Calculated properties

## Hf4CO in P2/m
r2SCAN results
lowest Γ-point phonon frequency excluding acoustic modes (imaginary reported as negative): 85.46 cm⁻¹

## Ag1 Ga1 In1 in Ima2
PET-OMAD-S (machine-learned potential) results
formation energy per atom: 0.00 eV/atom

## Ba3 O9 Sr1 Ta2 in P6<sub>3</sub>/m
M05 results
computed band-gap energy: 6.92 eV

## Ni1 P1 Ta1 in P-6m2
r2SCAN results
remark: doubtful
ρ<sub>ab</sub> (phonon-limited, 300 K): 53.70 micro-ohm cm
ρ<sub>ph</sub>(300 K) along c: 52.27 micro-ohm cm
e-ph coupling constant: 0.200
electron mean free path (EMFP) at 300 K: 13.68 nm

## Cd1 Hg5 S4 Te2 in P3m1, +3% uniaxial strain along [11-20]
r2SCAN results
remark: without LO-TO splitting
highest-frequency Γ mode without LO–TO splitting: 272 cm⁻¹

## B1 N1 Ta4 in I-4m2
PBEsol results
density of states within about 0.2 eV of the Fermi energy: 0.689 states/eV per atom
G<sub>Hill</sub>: 58.93 GPa
E<sub>Hill</sub>: 162.3 GPa
elastic stiffness c11: 374.6 GPa
elastic stiffness c12: 205.4 GPa
elastic stiffness c13: 180.3 GPa

## ordered Mg<sub>0.2</sub>Zn<sub>0.8</sub>O in I4/mmm
DD-RSH-CAM results
computed band-gap energy: 4.55 eV
experiment: Mg0.2Zn0.8O (wurtzite, P63mc): band gap = 3.58 eV (film, 300 K, UV-Vis transmittance and reflectance)

## magnesium metasilicate (MgSiO<sub>3</sub>) in Ibam, +2.25% shear strain between [001] and [010]
r2SCAN results
remark: without LO-TO splitting
highest-frequency Γ mode without LO–TO splitting: 1123 cm⁻¹
experiment: unstrained MgSiO3 (R-3): highest zone-centre phonon = 802 cm⁻¹ (powder, 293 K, Raman spectroscopy)

## As3 Cd2 Cs1 Mg2 in P4mm
r2SCAN results
atomic volume: 27.5 Å³ per atom

## Ti3GaC in Cmcm, -1.6% uniaxial strain along [001]
r2SCAN results
remark: without LO-TO splitting
highest-frequency Γ mode without LO–TO splitting: 638 cm⁻¹

## ZrNb2ReS8 in P3m1
r²SCAN+D3(BJ) results
computed band-gap energy: 0.00 eV

## Pt2 Sr1 Zr1 in P4/mmm
r2SCAN results
remark: doubtful
mean magnitude of the group velocity on the Fermi surface: 4.831 10⁵ m/s

## Al1 Cs2 F6 Rb1 in Fm-3m
DD-RSH-CAM results
computed band-gap energy: 13.01 eV

## SrAu2Ge2 in I4/mmm
WC results
formation energy per atom: -0.49 eV/atom

## Cu3 Ni2 Zn1 in P6/mmm
HSE12s results
G<sub>Hill</sub>: 51.62 GPa
E<sub>Hill</sub>: 135.4 GPa
elastic stiffness c11: 189.5 GPa
elastic stiffness c12: 98.55 GPa
elastic stiffness c13: 65.36 GPa
elastic stiffness c33: 240.2 GPa

## Hf2CrN3 in Immm, -0.75% biaxial strain in the (001) plane
PBEsol results
lowest Γ-point phonon frequency excluding acoustic modes (imaginary reported as negative): 136.0 cm⁻¹

## C1 Ge3 Pb1 Si3 in Pmm2
HSEsol results
remark: doubtful
computed band-gap energy: 0.51 eV

## Mg3 Mn3 Se4 Te2 in P3m1
HSE06 results
remark: not the ground state; doubtful: it includes the strain energy of another functional's geometry
formation energy per atom: -1.09 eV/atom

## MgCdZnTeSe2 in Pm
DSH+SOC results
computed band-gap energy: 2.33 eV

## In4Al3Sb6As in R3m
HSE06 results
computed minimum direct band gap: 0.204 eV

## Cd1 In2 Pd9 in P-3m1
HSE06 results
remark: without LO-TO splitting
highest-frequency Γ mode without LO–TO splitting: 193 cm⁻¹

## HfTi3Pd2 in P4mm
r²SCAN+SOC results
density of states within about 0.2 eV of the Fermi energy: 0.620 states/eV per atom

## LaBr2I in R-3m
TASK results
hole effective mass m<sub>h</sub>* harmonically averaged over directions: 1.559 m₀

## Al7P2As4Sb in R3m
vdW-DF-cx results
effective mass of electrons: 0.32 m₀

## W3Ta8Mo in Immm, at 4 GPa
PBEsol results
remark: without LO-TO splitting
highest-frequency Γ mode without LO–TO splitting: 222 cm⁻¹

## Na2BaSrP2 in P-4m2
PBEsol results
bulk modulus K: 33 GPa

## Al9 Cu1 Ru2 in P-3m1
PET-OMat-S (machine-learned potential) results
formation energy per atom: -0.28 eV/atom

## MoSi2-type Ti<sub>2</sub>Pd
PET-OMAD-S (machine-learned potential) results
atomic volume: 15.5 Å³ per atom
experiment: volume = 16.00 Å³/atom (diffraction)

## Pb3S2Se in Immm
LDA results
atomic volume: 25.4 Å³ per atom

## inverse Heusler Mn<sub>2</sub>RuSn
r2SCAN results
atomic volume: 15.7 Å³ per atom

## Ag2 Cl6 Na1 Tl1 in R3
WC results
lowest Γ-point phonon frequency excluding acoustic modes (imaginary reported as negative): 38.63 cm⁻¹

## Al1 Ca1 Mg1 Zn1 in F-43m, at 3 GPa
LAK results
computed band-gap energy: 0.00 eV